Fe₃Ni₂ (#164) by mBEEF (remark: doubtful: it includes the strain energy of another functional's geometry) => formation energy 0.17 eV per atom
Hg2Cd3Se5 (R3m) by DFT (r2SCAN) => volume 29.2 Å³ per atom
ZrTaAu₈ (#83) by DFT (r2SCAN) => density of states within about 0.2 eV of the Fermi level 0.543 states/eV per atom
Mg2GeTe4 (I-42m), on the lattice of Mg2SiTe4 by GW (G₀W₀@PBE) => calculated smallest direct gap 2.495 eV
MnP-type MoAs (Pnma), +4.5% shear strain between [001] and [010] by SevenNet-l3i5 (machine-learned potential) => energy relative to the unstrained cell 4.219 meV/atom, shear stress 1.827 GPa
C₄H₅N₃O₅ (#2) by r²SCAN+D3(BJ) => longest distance from H to its first shell of neighbours 1.075 Å
SnSb2O6 (C2/c) by DFT (PBEsol) (remark: without LO-TO splitting) => highest zone-center phonon 781 cm⁻¹
Sc₅BiSe₄ (#71), ε_biax = +1% in the (001) plane, all other strains zero by optB88-vdW => density of states within about 0.2 eV of the Fermi level 0.608 states/eV per atom
LaTaN2O (P4mm) by SevenNet-l3i5+D3(BJ) (machine-learned potential) (remark: without LO-TO splitting) => highest zone-center phonon 680 cm⁻¹
Ga₇N₃As₃Sb (#44), [100] axis strained by +2%, remaining dimensions unchanged by DFT (r2SCAN) => energy relative to the unstrained cell 3.931 meV/atom, uniaxial stress, positive in tension 3.015 GPa
C₆H₁₆O₄P₂ (#2), pressure: 2 GPa by rVV10 => volume 7.9 Å³ per atom; vs experiment: C6H16O4P2 (P-1) at ambient pressure: volume = 9.21 Å³/atom (294 K, diffraction)
RhCuAl₂ (#123) by WC => elastic constant C13 140.5 GPa, elastic constant C33 200.8 GPa, elastic constant C44 113.9 GPa, Poisson's ratio (Hill average) 0.305, longitudinal speed of sound in a polycrystal 6.142 km/s, transverse speed of sound in a polycrystal 3.251 km/s